Compound & Space group & System & Functional & Result & measured \\
\hline
Bi2SrO4 & No. 12 & -2% [001] uniaxial strain & r2SCAN+rVV10 & strain energy Es 0.693 meV per atom; tension-positive uniaxial stress -0.653 GPa & - \\
NbV3Ni4 & I4mm & - & r2SCAN & calculated band gap 0.00 eV & - \\
InTl2Sc3S6 & No. 12 & - & PBEsol & directionally averaged hole effective mass (harmonic mean) 0.278 m_e; GH 32.61 GPa; Hill-averaged Young's modulus 82.06 GPa; Hill-averaged Poisson ratio 0.258; speed of sound (longitudinal, polycrystalline) 4.328 km/s & - \\
GaTi5 & No. 65 & +2% [001] uniaxial strain & HSE06 & average volume per atom 16.6 Å^3/atom & - \\
lead(II) oxide & No. 62 & biaxially strained by -1% in the (100) plane & HSE06 & calculated lowest direct bandgap 2.785 eV & unstrained PbO (P4/nmm): smallest direct gap = 2.84 eV (300 K, optical absorption) \\
PbNa2I4 & No. 65 & (001) in-plane biaxial strain of +2.4%, no out-of-plane cell relaxation & TASK & calculated lowest direct bandgap 4.431 eV & - \\
aluminum monotelluride & No. 225 & - & HSE06 & average volume per atom 24.6 Å^3/atom & - \\
Ga3AlRh4Y2 & No. 38 & - & vdW-DF3-opt2 & ΔEf -0.83 eV atom⁻¹ & - \\